Simulation summary

formula & space group & functional & volume [Å³ per atom] & measured \\
\hline
BaTeO3 & R3m & r2SCAN & 17.4 & BaTeO3 (P21/m): volume 18.76 Å³/atom (diffraction) \\
monoclinic NbMoTe4 & Cm & rev-vdW-DF2 & 25.7 & - \\
DyPtGe & Pnma & r2SCAN & 19.2 & volume 19.21 Å³/atom (diffraction) \\
tetragonal Lu4ReTe2 & P4/mmm & r2SCAN+rVV10 & 25.2 & - \\
SbS2F7 & P1 & r2SCAN+D4 & 17.1 & - \\
Sn4TeBr6 & Cm & r2SCAN+rVV10 & 31.4 & - \\
tetragonal YGaS & P4/nmm & r2SCAN+rVV10 & 21.2 & - \\
hexagonal YAg5 & P6/mmm & r2SCAN & 20.3 & - \\